DFT results

r2SCAN+rVV10 gives Ba3FeTa2O9 [#164] (under biaxial strain of +1.5% in the (0001) plane) a net magnetic moment of 0.27 μB per atom. DFT (PBEsol) predicts that brookite titania [#61] has a calculated smallest direct gap of 2.291 eV. In experiments on TiO2 (Pbca), the band gap is 3.0 eV (brookite). PET-OMat-S (machine-learned potential) predicts that ZrRuSi [#62] has a volume of 16.3 Å³ per atom. As measured, ZrRuSi (P-62m) has a volume of 15.78 Å³/atom (diffraction). r2SCAN+rVV10 gives cubic perovskite lead metastannate a mean electron effective mass of 0.26 electron masses. DFT (PBEsol) gives TaV3Ni4 [Pmm2] (on the lattice of TaV3Pd4) a density of states within about 0.2 eV of the Fermi level of 0.918 states/eV per atom. HSEsol predicts that W2SSe2Te [#156] has a calculated band gap of 1.10 eV. BEEF-vdW gives TaFeNi2 [#123] a density of states within about 0.2 eV of the Fermi level of 0.814 states/eV per atom, a mean Fermi velocity of 1.863 10⁵ m/s, a spin polarisation near the Fermi level of -90.40 %, a largest spin moment on one atom of 1.143 μB and an energy relative to the Amm2 structure of 1.54 meV/atom. HSE06 hybrid DFT gives sodium disulfide [#64] (+0.75% shear deformation between [100] and [010]) a mean electron effective mass of 0.62 electron masses. r2SCAN+rVV10 gives VSi [#198] a density of states within about 0.2 eV of the Fermi level of 0.444 states/eV per atom. rev-vdW-DF2 predicts that Au3In4Sn [#99] has a density of states within about 0.2 eV of the Fermi level of 0.342 states/eV per atom. DFT-LDA gives zinc(II) selenide a volume of 21.5 Å³ per atom. Experiment gives it a volume of 22.76 Å³/atom (diffraction). r2SCAN meta-GGA predicts that Ni2S3 [R-3] has a density of states within about 0.2 eV of the Fermi level of 0.605 states/eV per atom.